Formula, Space group, System, Method, Remark, Result, experimental value
MnTe (manganese monotelluride), F-43m, -, HSE06, doubtful, calculated E_gap 1.2 eV, "MnTe (zincblende, F-43m): band gap = 3.18 eV (film, 10 K)"
SnCdPb2Te4, R3m, under uniaxial strain of -0.5% in the [0001] direction, HSE06, doubtful: the cell may not be fully relaxed, calculated E_gap 0.6 eV, -
Ni2Sc, Fd-3m, -, PBEsol, -, "near-Fermi-level density of states (DOS, window half-width ≈ 0.2 eV) 0.723 states/eV per atom; polycrystalline shear modulus in the Voigt-Reuss-Hill approximation 71.40 GPa; E_Hill 186.4 GPa; elastic stiffness coefficient c11 229.0 GPa; elastic stiffness coefficient c12 124.6 GPa; elastic stiffness coefficient c44 88.09 GPa", -
Th4N2Bi2SO, C222, +1% isotropic strain within the (100) plane, r2SCAN, -, atomic volume 24 Å^3/atom, -
CoTaScSi2, C2/m, +1% isotropic strain within the (010) plane, PBEsol, -, atomic volume 15 Å^3/atom, -
AgFe8, I4/mmm, -, PBEsol, -, theoretical density 8.673 g/cm^3; average nearest-neighbour interatomic distance 2.401 Å; a-axis lattice constant 8.563 Å; lattice parameter c 2.897 Å; average distance from the Fe site to its 12 nearest neighbors 2.590 Å, -
Pt7Sc, Fm-3m, -, MN12-SX, doubtful, "near-Fermi-level density of states (DOS, window half-width ≈ 0.2 eV) 0.752 states/eV per atom", -
scheelite-type calcium molybdenum oxide, -, -, PET-OMat-S (machine-learned potential), -, atomic volume 13 Å^3/atom, "volume = 12.99 Å³/atom (298 K, diffraction)"